We ran LMBJ on ZnInSiN₃ (space group Cc, #9) and found that its calculated direct band gap is 2.973 eV. We ran WC on TiPtSn (space group P6₃/mmc, #194) (remark: doubtful: it includes the strain energy of another functional's geometry) and found that its heat of formation is -0.62 eV atom⁻¹. We ran MACE-MPA-0 (machine-learned potential) on TaCr2 (space group P63/mmc) and found that its volume is 14.0 Å^3/atom. Experiment gives it a volume of 14.11 Å³/atom (diffraction). We ran CHGNet 0.3.0 (machine-learned potential) on Pb2NbIrO6 (space group P4/mmm) (P4/mmm order with 33% unlike pairs) and found that its energy relative to the Fm3̄m ordering is 46.44 meV/atom. When AlMo₅ (space group Cmmm, #65) (-1.5% (010) biaxial strain) is calculated with r²SCAN, the volume is 15.2 Å^3/atom. We ran LDA on C4H5N3O5 (space group P-1) (at 2 GPa) and found that its calculated direct band gap is 2.527 eV. We ran r²SCAN+D3(BJ) on Hf₂ZrNbS₈ (space group P3m1, #156) (under an applied pressure of 6 GPa) and found that its volume is 19.3 Å^3/atom. We ran r²SCAN on Cs₂MoF₆ (space group P3̄m1, #164) and found that its largest atomic spin magnetic moment is 1.696 μ_B and its median of the energy distribution of optical transitions is 12.80 eV. We ran rVV10 on C₆H₁₃ClN₂ (space group Cmc2₁, #36) (under an applied pressure of 2 GPa) and found that its calculated band gap is 4.58 eV. When Ba₄Cu₂Au (space group P1, #1) (P1 atomic arrangement) is calculated with SevenNet-l3i5 (machine-learned potential), the Debye temperature from elastic wave velocities is 133.9 K. We ran PET-MAD-S 1.6 (machine-learned potential) on Zr₃V₃Ir₂ (space group Pmm2, #25) and found that its lowest Γ-point phonon frequency excluding acoustic modes (imaginary reported as negative) is 81.30 1/cm. We ran DD-r²SCANH on Ag₃CuS₂ (space group I4₁/a, #88) ((001) biaxial strain, ε_∥ = +1.6%, ε_⊥ = 0) (remark: doubtful) and found that its k (589 nm) is 0.096.